Simulation summary

| Formula | Space group | Case | Theory | Calculated band-gap energy [eV] | measured |
|---|---|---|---|---|---|
| In2ClBr | P4/mmm | - | HSE06@PBE | 1.7 | - |
| tetragonal CuHfO₄Sr | I4mm | at a pressure of 7.5 GPa | GGA-PBEsol | 0.0 | - |
| tetragonal GeO₈SiZr₂ | I4̄ | - | HSEsol | 6.0 | - |
| monoclinic AgLiO₂ | C2/m | at a pressure of 10 GPa | r²SCAN | 0.6 | - |
| AuIn2Sn2 | I4mm | - | TPSS | 0.0 | - |
| monoclinic Br₂HMgNa | P2/m | in the NaMgHCl₂ lattice | HSE06@PBE | 5.0 | - |
| NbWS4 | P-6m2 | - | PBE+D3(BJ) | 0.0 | - |
| wurtzite MgSe | P63mc | +3.6% shear strain between [0001] and [11-20] | HSEsol | 3.5 | unstrained MgSe (zincblende, F-43m): band gap 4.0 eV |
| OsPAs | Pmn21 | - | GGA-PBEsol | 0.7 | - |
| 2H-BaMnO₃ | P6₃/mmc | (0001) in-plane biaxial strain of -0.75% | GGA-PBEsol | 0.0 | - |
| tetragonal O₂SnZn | P4mm | - | HSE06@PBE | 2.3 | - |
| SSeW | - | atomically thin sheet | HSE | 2.4 | - |
| PtCoSi4 | R-3m | - | RPBE | 0.0 | - |
| rhombohedral GeSi₃ | R3m | (0001) in-plane biaxial strain of +0.75% | HSE06@PBE | 1.0 | - |
| hexagonal C₂N₃Nb₂W₃ | P6̄m2 | (0001) in-plane biaxial strain of -2% | GGA-PBEsol | 0.0 | - |
| trigonal Pb₂SeTe | P3m1 | - | r²SCAN | 1.3 | PbSe0.5Te0.5 (alloy, Fm-3m): band gap 0.3 eV (300 K, optical gap) |
| hexagonal Ir₄PdSi | P6̄m2 | - | WC | 0.0 | - |
| monoclinic NbTaTe₅ | Pm | - | SCAN | 0.0 | - |
| cubic CeO₂ | - | - | B3LYP+D3(BJ)-ATM | 3.9 | band gap 3.2 eV (fluorite, single crystal, UV-visible absorption) |
| pyrite-type O₂Sn | Pa3̄ | - | MS2 | 0.9 | O2Sn (P42/mnm): band gap 3.6 eV (0 K) |
| tetragonal CaPb | I4/mmm | in the CaIn lattice | r2SCAN+rVV10 | 0.0 | - |
| S₄SnZr | - | atomically thin sheet, under an in-plane biaxial strain of +0.5% | GGA-PBEsol | 0.2 | - |
| TaNbCN | Cm | Cm order with 62% unlike pairs | GGA-PBE | 0.0 | - |
| Rb2Sn2Cl3I3 | Pmmm | at 1 GPa | GGA-PBEsol | 0.0 | - |